Crystal & Space group & Case & Functional & Volume per atom [Å3/atom] & experiment \\
\hline
barium scandium silver antimonide BaScAg$_{2}$Sb$_{4}$ & No. 99 & - & LDA & 24.9 & - \\
Ru$_{7}$Co intermetallic & No. 123 & uniaxially strained by +1.6% along [001] & SevenNet-l3i5 (machine-learned potential) & 13.7 & - \\
CdHgSTe & No. 160 & - & PBEsol & 29.7 & - \\
Li$_{3}$CrB$_{2}$O$_{6}$ & No. 14 & - & PBE+U & 9.3 & - \\
SrAu$_{2}$ intermetallic & No. 191 & - & PW91 & 26.0 & SrAu2 (Imma): volume 24.15 Å³/atom (diffraction) \\
AlB3Sb4 & P-6m2 & - & LDA & 21.9 & - \\
Al$_{3}$PAs$_{2}$ & No. 20 & - & PET-OMat-S (machine-learned potential) & 22.6 & - \\
lithium titanium oxide Li$_{2}$TiO$_{3}$ & No. 15 & ε$_{biax}$ = -1.6% in the (001) plane & rigid-ion Morse (force field) & 8.7 & - \\